Calculated properties

Compound	Symmetry	System	Method	Remark	Result	lab value
Li2Au	I4/mcm	-	LDA	-	cell length a 6.117 Å; lattice constant c 5.354 Å; density 6.991 g/cc; nearest-neighbor distance averaged over all atoms 2.631 Å	-
lanthanum lutetium oxide	C2/m, no. 12	-	MACE-MPA-0+D3(BJ) (machine-learned potential)	without LO-TO splitting	highest phonon wavenumber at q = 0 (without LO–TO splitting) 556 cm-1	-
AgBP2S6	-	sheet, +1.5% biaxial strain in its plane	PBE	-	nearest-neighbor distance averaged over all atoms 2.054 Å; thickness between the outermost atoms 3.554 Å; shortest bond length from P to its first coordination sphere 1.979 Å; distance from P to its farthest first-shell neighbor 2.205 Å	-
hafnium zirconium nitride HfZrN2	C2/m, no. 12	-	WC	doubtful: it includes the strain energy of another functional's geometry	formation energy per atom -2.15 eV/atom	-
Ti4In2BO	P-3m1	-	PBEsol	-	volume 15.0 Å³/atom	-
AsSbSTe2	-	freestanding sheet, in-plane strain: -1.5%, biaxial	PBE+D3(BJ)	-	hole effective mass mh* harmonically averaged over directions 0.219 m0; strain energy 3.557 meV per atom; average in-plane stress σ2D (+ tensile, − compressive) -1.482 N/m	-
indium aluminum antimonide In4AlSb5	R3m, no. 160	-	PBE	-	formation energy per atom -0.12 eV/atom	-
4H-silicon carbide	-	-	PBE0@PBE	-	calculated energy gap 3.80 eV	band gap = 3.26 eV (4H, below 5 K)
WSeTe	-	sheet	r2SCAN+SOC	doubtful	CBM depth below vacuum 4.14 eV	-
1T-chromium diselenide	-	-	r2SCAN+rVV10	-	formation energy per atom -0.64 eV/atom	-
magnesite (MgCO3)	R-3c	-	r2SCAN	-	volume 9.2 Å³/atom	volume = 9.32 Å³/atom (diffraction)
Sn2NP	R-3m, no. 166	-	PET-OMat-S (machine-learned potential)	-	volume 17.9 Å³/atom	-
TiNiZn2	P4/mmm	-	PBEsol	-	formation energy per atom -0.22 eV/atom	-
ZrSn3S8	-	sheet	rSCAN	-	VBM depth below vacuum 7.03 eV	-
Mo2ReS3Se3	-	sheet, +0.75% biaxial strain in its plane	PBEsol	doubtful: the average over energy may be far from the value at the Fermi level itself, and can even change the other way	density of electronic states g(E) within roughly 0.2 eV on either side of the Fermi level 0.663 states/eV per atom	-
tin zinc oxide Sn5ZnO6	P4mm, no. 99	-	r2SCAN+D3(BJ)	-	calculated energy gap 0.62 eV	-